First-principles data

## AgCl, (001)-oriented slab, about 11 Å thick
HSE06 results
calculated band gap: 2.58 eV

## ordered Mg0.5Cd0.5S in P4/mmm
HSE06@PBE results
calculated band gap: 1.08 eV

## ordered Hf0.5Zr0.5Se2 in C2/m, nanosheet, 3 layers
PBE0@PBE results
remark: doubtful: the step to a band edge, which was taken from another method's bands, may not hold here
calculated band gap: 1.67 eV

## theta-Al2O3 in C2/m, (001) surface, 16.5 Å film
PBE results
calculated band gap: 2.76 eV
measured: bulk Al2O3 (θ, C2/m): band gap = 7.4 eV

## ordered PdGe0.5Si0.5 in P4/mmm, (110) slab, 4.3 Å film
PBEsol results
calculated band gap: 0.00 eV

## Al6PAs5 in Pm
SCAN results
calculated band gap: 1.66 eV

## ZnNiAs2Te2 in Pmn21, (100) slab, 8.7 Å film
PBE results
calculated band gap: 0.00 eV

## BiNaS2 in I41/amd
PBEsol+D3(BJ) results
remark: doubtful: the k-points may have missed a band edge, or a crossing of bands
calculated band gap: 0.67 eV
measured: BiNaS2 (alloy, Fm-3m): band gap = 1.4 eV (nanostructure, optical absorption)

## ordered Hg0.5Zn0.5Te in R3m, (11-20) slab, 4.4 Å film
PBE+D3(BJ) results
calculated band gap: 1.70 eV

## NaCl-type BaTe, (110) slab, 4.9 Å film
HSE06 results
calculated band gap: 3.14 eV

## β-PbO in Pbcm
rVV10 results
calculated band gap: 1.85 eV
measured: band gap = 2.8 eV (massicot)

## K4P3 in Cmcm
PBE+D3(BJ) results
calculated band gap: 0.00 eV

## wurtzite GaP in P63mc, (11-20) surface, 3.9 Å film
HSE06@PBE results
calculated band gap: 2.75 eV
measured: GaP (wurtzite, P63mc): band gap = 2.13 eV (nanostructure, 4 K)

## Al5NP4 in Imm2, (100) slab, 3.7 Å film
HSE06@PBE results
calculated band gap: 2.91 eV

## Ca, (110) film, about 10 Å thick
PBEsol results
calculated band gap: 0.00 eV

## InAlN2 in Cm
HSE06@PBE results
calculated band gap: 2.17 eV
measured: Al0.5In0.5N (alloy, wurtzite, P63mc): optical gap = 2.56 eV (film, sputtered on sapphire, degenerate n-type 10^20-10^21 cm-3, Burstein-Moss shifted)